| Compound | Symmetry | System | Theory | Remark | Result | measured |
|---|---|---|---|---|---|---|
| NaCl-type gallium telluride | - | - | LDA | - | V/N 23.8 Å3/atom | GaTe (C2/m): volume = 29.94 Å³/atom (diffraction) |
| Na2SbNbO6 | R-3 | - | r²SCAN+rVV10 | - | enthalpy of formation -2.29 eV/atom | - |
| titanium dioxide | P42/nmc | - | optB88-vdW | doubtful: the cell is unstable against strain in DFT | C11 275.3 GPa; C12 328.8 GPa; C13 71.34 GPa; C33 170.8 GPa; C44 -82.64 GPa | - |
| ordered In0.5Al1.5O3 | Cm | - | r²SCAN | - | a 12.25 Å; cell parameter along the b axis 3.038 Å; lattice parameter c 5.813 Å; ρ 4.594 g/cm³; mean nearest-neighbor separation 1.816 Å; ∠(a, c) of the conventional cell 102.9 degrees | - |
| MoSSe | P-6m2 | +2% equibiaxial strain in (0001), other strain components zero | LDA | without LO-TO splitting | ω_max(Γ) 452 cm-1 | MoSSe (Janus 2H-type monolayer, P3m1): highest zone-centre phonon = 441 cm⁻¹ (monolayer, 298 K, Raman) |
| Mo2SSe3 | Imm2 | +1% biaxial strain in the (010) plane | rev-vdW-DF2 | - | V/N 20.2 Å3/atom | - |
| Ti2Co3Al3 | P-4m2 | - | PBE | - | V/N 13.3 Å3/atom | - |
| BaPd2 | Fd-3m | at the lattice parameters of CaPd2 | PET-OMat-S (machine-learned potential) | - | bulk modulus 146 GPa | - |
| TaW3S8 | Cm | +1% biaxial strain parallel to (100) | GFN1-xTB (tight binding) | - | V/N 16.9 Å3/atom | - |
| InGaPSb | Ima2 | - | PBE | - | enthalpy of formation -0.15 eV/atom | - |
| hexagonal close-packed rhodium | - | under an applied pressure of 3 GPa | PET-OMat-S (machine-learned potential) | - | lowest zone-centre optic mode frequency (negative when imaginary) 133.0 cm-1 | - |
| HfZrSi2O8 | I-4m2 | -1% biaxial strain parallel to (110) | PBE | - | a 6.655 Å; lattice parameter c 5.958 Å; ρ 5.714 g/cm³; mean nearest-neighbor separation 1.719 Å; minimum first-shell distance around Hf 2.135 Å; maximum first-shell bond length around hafnium 2.252 Å | - |
| CdZnS2 | P3m1 | +1.5% biaxial strain in the (11-20) plane | Stillinger-Weber (force field) | - | E_strained − E_unstrained 4.368 meV atom⁻¹; mean in-plane stress σ_∥ (positive = tensile) 2.033 GPa | - |
| Pt3NiSi4 | Pm | +1% biaxial strain in the (001) plane | PBE | - | maximum first-shell bond length around nickel 2.869 Å; out-of-plane strain ε_⊥ for the (001) orientation -0.981 % | - |
| ordered Si0.5Sn0.5 | P-3m1 | - | GFN1-xTB (tight binding) | - | V/N 26.4 Å3/atom | - |
| ordered Cd0.125Zn0.875O | Amm2 | - | PBEsol | - | direction-averaged hole mass m_h (harmonic mean) 0.266 m₀ | - |
| TiPtS2Se2 | P2/m | - | GW (G₀W₀@PBE) | doubtful: the step to a band edge, which was taken from another method's bands, may not hold here | theoretical E_g 0.80 eV | - |
| defect chalcopyrite cadmium thioaluminate | - | - | revPBE | - | V/N 24.0 Å3/atom | volume = 22.82 Å³/atom (diffraction) |
| orthorhombic calcium hafnate | Pnma | +0.5% biaxial strain parallel to (100) | HSE06@PBE | - | theoretical smallest direct gap 6.451 eV | - |
| Ge2N2O | Imm2 | - | HSE06@PBE | - | theoretical smallest direct gap 4.505 eV | - |
| ZrTaC2 | P4/mmm | - | PBEsol | - | N(E) within ~0.4 eV of E_F 0.276 states/eV per atom; E − E(R-3m ordering) 37.12 meV atom⁻¹ | - |
| Ti3Hg | Pm-3m | - | RPBE | - | V/N 18.2 Å3/atom | volume = 18.07 Å³/atom (diffraction) |
| PbSiCSn | P3m1 | - | PBE | - | V/N 23.1 Å3/atom | - |
| rock-salt magnesium oxide | - | - | LDA | - | V/N 9.0 Å3/atom | volume = 9.33 Å³/atom (diffraction) |